HfThF8 (I-4m2); DFT (PBEsol) (remark: doubtful); hole eff. mass (directional harmonic avg.): 3.082 m_e
As2Se3 (C2/m), +1.5% uniaxial strain along [100]; rVV10 (remark: without LO-TO splitting); highest Γ-point phonon frequency: 227 cm⁻¹
Ba3HfZrTiO9 (P3m1), +2% biaxial strain in the (0001) plane, other dimensions held; DFT (r2SCAN); frequency of the lowest Γ-point optical mode (negative values denote imaginary frequencies): 23.30 cm⁻¹
InAlP2 (Pmm2); DFT (PBEsol); theoretical band gap: 1.36 eV [measured: Al0.5In0.5P (alloy, F-43m): smallest direct gap = 2.69 eV (film, 5 K)]
CaZnAsI (R-3m); HSE06+D3 (remark: without LO-TO splitting); highest Γ-point phonon frequency: 255 cm⁻¹
WIr2Cu (I4/mmm); DFT (PBEsol); ΘD (elastic): 371.0 K
Mg2Sn (P63/mmc), on the lattice of Mg2Ga; DFT (r2SCAN); theoretical band gap: 0.00 eV [measured: unstrained Mg2Sn (Fm-3m): band gap = 0.33 eV (0 K, indirect)]
Cu2Zn3 (R-3m); PET-MAD-S 1.6 (machine-learned potential); B0: 110 GPa
Sr3As2 (P-3m1); PET-MAD-S 1.6 (machine-learned potential) (remark: doubtful: it relaxed to a cell whose proportions differ from the given one's by over 8%); isotropic shear modulus μ (Hill approximation): 14.94 GPa; E_Hill: 38.60 GPa; stiffness matrix element C11: 66.77 GPa; stiffness matrix element C12: 29.80 GPa; stiffness matrix element C13: 29.69 GPa; stiffness matrix element C33: 25.47 GPa
Si6GeC5 (P31m), +1.5% shear strain between [1-100] and [0001]; MACE-MPA-0 (machine-learned potential) (remark: without LO-TO splitting); highest Γ-point phonon frequency: 703 cm⁻¹
In3Sn2GeSb3 (R3); DFT (r2SCAN); ρ: 6.669 g/cm³; mean distance to the closest neighbouring atom: 2.921 Å; lattice parameter along the a axis: 7.329 Å; c-axis lattice parameter: 16.38 Å; mean nearest-neighbour (NN) distance of tin for a coordination number of 6: 3.052 Å; mean nearest-neighbour (NN) distance of germanium for a coordination number of 6: 2.928 Å
BaSeBr (Immm), -3% uniaxial strain along [010]; DFT (PBEsol) (remark: without LO-TO splitting); highest Γ-point phonon frequency: 267 cm⁻¹
Cd2ZnSeTe2 (Cm); TASK; theoretical band gap: 1.95 eV
Sr2ZnAsBi (Cmc2_1); PBEsol+D3 (remark: doubtful: it includes the strain energy of another functional's geometry); E_form: -0.82 eV per atom
Zn6SeSTe4 (I222), -2.4% biaxial strain in the (010) plane, other dimensions held; DFT (r2SCAN); E_strain: 13.05 meV atom⁻¹; mean biaxial stress (tension positive): -3.903 GPa
Ba2CaO3 (C2/c); MACE-MPA-0 (machine-learned potential); average volume per atom: 21.3 Å3/atom
BaPdCuGa (R3m); hybrid DFT (HSE06); density of states within about 0.2 eV of the Fermi energy: 0.542 states/eV per atom; ⟨vF⟩: 5.942 10⁵ m/s; isotropic shear modulus μ (Hill approximation): 19.26 GPa; E_Hill: 51.54 GPa; stiffness matrix element C11: 107.6 GPa; stiffness matrix element C12: 52.33 GPa
BaPtZn3 (I4mm); r²SCAN-L; density of states within about 0.2 eV of the Fermi energy: 0.489 states/eV per atom
B2CSe (I-42d); SevenNet-l3i5 (machine-learned potential); stiffness matrix element C44: 153.3 GPa; Poisson's ratio (Voigt–Reuss–Hill average): 0.293; polycrystalline longitudinal elastic wave velocity vl: 9.159 km s⁻¹; polycrystalline shear wave velocity: 4.956 km s⁻¹; ΘD (elastic): 761.1 K
L12 Fe3Pt (Pm-3m), +1.2% biaxial strain in the (110) plane; DFT (r2SCAN); density of states within about 0.2 eV of the Fermi energy: 0.751 states/eV per atom; ⟨vF⟩: 3.501 10⁵ m/s; degree of spin polarisation around EF: -72.13 %; largest atomic spin magnetic moment: 3.099 μB; E_strain: -4.128 meV atom⁻¹; mean biaxial stress (tension positive): -1.481 GPa [measured: unstrained Fe3Pt (ordered fcc, Pm-3m): ordered moment = 2.7 μB (for Fe)]
GaB3As3Sb (Cm); hybrid DFT (HSE06); theoretical band gap: 0.00 eV
Cr6ZnSi (P4/mmm); DFT (PBEsol) (remark: doubtful); E_form: 0.06 eV per atom
KZrF5 (Immm); SG4; ΘD (elastic): 262.3 K
Ti2SSe2Te (P3m1); rVV10; stiffness matrix element C33: 43.76 GPa; stiffness matrix element C44: 11.43 GPa; Poisson's ratio (Voigt–Reuss–Hill average): 0.260
LaTiCu2Ga (I-4m2); DFT (PBEsol) (remark: without LO-TO splitting); highest Γ-point phonon frequency: 224 cm⁻¹
Cd3Zn3SeTe5 (P3m1), +3% uniaxial strain along [0001]; DFT (PBEsol) (remark: without LO-TO splitting); highest Γ-point phonon frequency: 208 cm⁻¹
HfSn2PtS8 (C2/m), -3% biaxial strain in the (100) plane; DFT (r2SCAN) (remark: without LO-TO splitting); highest Γ-point phonon frequency: 348 cm⁻¹
Mg3N2 (P6_3/mmc), +2% biaxial strain in the (0001) plane; DFT (r2SCAN); average volume per atom: 12.9 Å3/atom
Mg4LiAg2 (R-3m), on the lattice of Mg4PdAg2; DFT (r2SCAN); mean distance to the closest neighbouring atom: 2.753 Å; Li-site bond length averaged over the 14 nearest neighbours: 2.990 Å
Cu6InGa (P-6m2); hybrid DFT (HSE06); density of states within about 0.2 eV of the Fermi energy: 0.248 states/eV per atom
KAuP2 (Cm); DFT (PBEsol); isotropic shear modulus μ (Hill approximation): 13.29 GPa; E_Hill: 35.06 GPa; Poisson's ratio (Voigt–Reuss–Hill average): 0.320; polycrystalline longitudinal elastic wave velocity vl: 3.224 km s⁻¹; polycrystalline shear wave velocity: 1.660 km s⁻¹
TiTa2SiC4 (P3m1); BEEF-vdW; average volume per atom: 13.0 Å3/atom